Ni5Mn2Sb (space group I4/mmm) | OFR2 (remark: doubtful: it includes the strain energy of another functional's geometry) | formation energy per atom: -0.2 eV atom⁻¹
C7H7Cl2CuN7 (space group P-1) | rVV10 | volume per atom: 12 A^3/atom [measured: volume 12.40 Å³/atom (173 K, diffraction)]
Co7Pb (space group I4/mmm) | DFT (LDA) | magnetic moment per atom: 1.1 Bohr magnetons per atom
Mg3CdZn2Te6 (space group Cm) | DFT (r2SCAN) | conduction-band effective mass: 0.17 mₑ
Ru2B3 (space group P63/mmc) | DFT (r2SCAN) | volume per atom: 9 A^3/atom [measured: volume 9.36 Å³/atom (diffraction)]
CrNbZn4 (space group F-43m) | PET-OMat-S (machine-learned potential) (remark: without LO-TO splitting) | ω_max(Γ): 341 cm⁻¹
C8H9NOS (space group P-1), at 4.5 GPa | rVV10 | directional harmonic mean hole mass ⟨1/mh*⟩⁻¹: 1.866 mₑ
AlAgF6 (space group R-3) | DFT (PBEsol) (remark: doubtful: a missing or small moment may come from starting with too little spin, or none) | average DOS within approximately ±0.2 eV of the Fermi level: 1.310 states/eV per atom